Calculated properties

## WC [No. 225]
WC results
cell volume per atom: 10.3 A^3/atom
measured: WC (P-6m2): volume = 10.32 Å³/atom (diffraction)

## PtSn4 [No. 68]
HSE12s results
density of states within about 0.2 eV of the Fermi energy: 0.249 states/eV per atom

## VRe [No. 221]
RPA@r²SCAN results
E_f: -0.38 eV per atom

## NaLaAg2Cl6 [No. 146], pressurized to 6 GPa
DFT-HSE06 results
cell length a: 6.673 Å
unit-cell edge length c: 18.24 Å
theoretical density: 4.181 g/cm3
avg. NN distance r_NN: 2.600 Å
avg. NN distance at the La site (6 neighbors): 2.740 Å